Simulation summary

Li4Tl2ICl5 in I-42m
functional: MACE-MPA-0 (machine-learned potential)
volume: 26.5 Å³ per atom

Ca4Zn3In in Fmmm
functional: PET-MAD-S 1.6 (machine-learned potential)
remark: doubtful
volume: 25.5 Å³ per atom

Pd6Ge2As in P-62m
functional: r²SCAN
volume: 15.2 Å³ per atom

Ni5PdSi3 in Amm2
functional: r²SCAN
volume: 11.4 Å³ per atom

Cu2HgSiTe3S in Cm
functional: vdW-DF2
volume: 29.3 Å³ per atom

Rb2K4AsBi in Amm2
functional: MACE-MPA-0+D3(BJ) (machine-learned potential)
volume: 41.6 Å³ per atom

NiV2Se4 in C2/m
functional: SevenNet-l3i5 (machine-learned potential)
volume: 17.3 Å³ per atom
measured: volume = 17.41 Å³/atom (diffraction)

KNa2VO4 in I-42m
functional: HSE
volume: 15.2 Å³ per atom

LiSnS2 in R-3m
functional: r²SCAN
volume: 19.4 Å³ per atom

LaIrAl2 in Cmcm
functional: r²SCAN
volume: 20.9 Å³ per atom

La8Sb2Te4SeS in C2/m
functional: PET-MAD-S 1.6 (machine-learned potential)
volume: 32.4 Å³ per atom

Np4As3P in Im-3m
functional: r²SCAN
volume: 22.5 Å³ per atom

RhSe2O8 in C2/m
functional: rev-vdW-DF2
volume: 14.2 Å³ per atom

KTlSe2 in I4/mcm
functional: r²SCAN
volume: 29.6 Å³ per atom

BaSr2Te2S in C2/c
functional: r2SCAN+D3(BJ)+SOC
volume: 35.7 Å³ per atom

AgBC4PN3 in R3m
functional: HSE
volume: 20.9 Å³ per atom